DFT results

Compound & Space group & System & Theory & Remark & Result & experiment \\
\hline
Sr2YBiO6 & P21/c, #14 & - & r2SCAN meta-GGA & - & rms atomic displacement of strontium per Cartesian direction at 0 K 0.042 Å; rms atomic displacement of yttrium per Cartesian direction at 0 K 0.034 Å; rms atomic displacement of bismuth per Cartesian direction at 0 K 0.026 Å; rms atomic displacement of oxygen per Cartesian direction at 0 K 0.061 Å & - \\
Mg14NiCoO16 & Pmmm, #47 & - & r2SCAN+U & without LO-TO splitting & highest phonon wavenumber at q = 0 (without LO–TO splitting) 630 cm^-1 & - \\
TaTe4 & P4/ncc, #130 & at 300 K & r2SCAN+rVV10 & - & wavenumber below which vibrational modes carry 50% of the heat current 27 cm^-1; wavenumber below which vibrational modes carry 90% of the heat current 57 cm^-1 & - \\
HfZr3C4 & Pm-3m & - & r2SCAN meta-GGA & - & Drude plasma energy 3.1 eV; r.m.s. band velocity at the Fermi level 0.64 ×10⁶ m/s; logarithmic average phonon frequency ω_log 41 meV; ħω̄_2 50 meV; electron-phonon coupling constant λ times mean square phonon energy 470 meV²; median phonon energy weighted by α²F(ω)/ω 55 meV & - \\
YbBO3 & R-3c & - & r2SCAN and HSE06 & - & highest LO frequency of the IR-active modes 1382 cm^-1 & - \\
guanajuatite (Bi2Se3) & - & - & r2SCAN with spin–orbit coupling & The undoped crystal's own electrons and holes change the coefficient by 10 μV/K or more up to 10¹⁸ per cm³ at 600 K and up to 10¹⁹ at 900 K, and the second set's often at heavier doping and lower temperature too. Those values, of which some even have their sign reversed, hang on the gap, and on giving electrons and holes the same relaxation time. r2SCAN usually makes a gap too narrow. HSE06 gives these bands a gap of 0.99 eV & relaxation-time-normalized electrical conductivity of the undoped crystal at 600 K 0.0049 ×10¹⁸ per Ω m s; relaxation-time-normalized electrical conductivity of the undoped crystal at 900 K 0.098 ×10¹⁸ per Ω m s & - \\
CrSnVO6 & P42nm, #102 & - & r2SCAN+U & without LO-TO splitting & highest phonon wavenumber at q = 0 (without LO–TO splitting) 789 cm^-1 & - \\
Ag3NSeO3 & R3c, #161 & negative charge carriers (e⁻) & HSE06 with spin–orbit coupling & - & S at carrier concentration 1e+18 cm⁻³ and T = 900 K -530 μV/K; S at carrier concentration 1e+19 cm⁻³ and T = 900 K -334 μV/K; S at carrier concentration 1e+20 cm⁻³ and T = 900 K -152 μV/K & - \\
NbSbO4 & Pnna, #52 & p-type conduction & HSE06 with spin–orbit coupling & - & S at carrier concentration 1e+18 cm⁻³ and T = 600 K 730 μV/K; S at carrier concentration 1e+19 cm⁻³ and T = 600 K 532 μV/K; S at carrier concentration 1e+20 cm⁻³ and T = 600 K 333 μV/K; S at carrier concentration 1e+21 cm⁻³ and T = 600 K 139 μV/K & - \\
SrBr2 & Pnma, #62 & p-type conduction & r2SCAN with spin–orbit coupling & - & S at carrier concentration 1e+18 cm⁻³ and T = 600 K 744 μV/K; S at carrier concentration 1e+19 cm⁻³ and T = 600 K 546 μV/K; S at carrier concentration 1e+20 cm⁻³ and T = 600 K 350 μV/K; S at carrier concentration 1e+21 cm⁻³ and T = 600 K 164 μV/K & - \\
Ho2O2(SO4) & C2/c & electrons & HSE06 hybrid DFT & - & S at carrier concentration 1e+18 cm⁻³ and T = 900 K -659 μV/K; S at carrier concentration 1e+19 cm⁻³ and T = 900 K -461 μV/K; S at carrier concentration 1e+20 cm⁻³ and T = 900 K -267 μV/K; S at carrier concentration 1e+21 cm⁻³ and T = 900 K -97 μV/K & - \\
ilmenite-type MnTiO3 & - & - & r2SCAN+U & without LO-TO splitting & highest phonon wavenumber at q = 0 (without LO–TO splitting) 676 cm^-1 & highest zone-centre phonon 684 cm⁻¹ (ilmenite, ceramic, 300 K, Raman spectroscopy) \\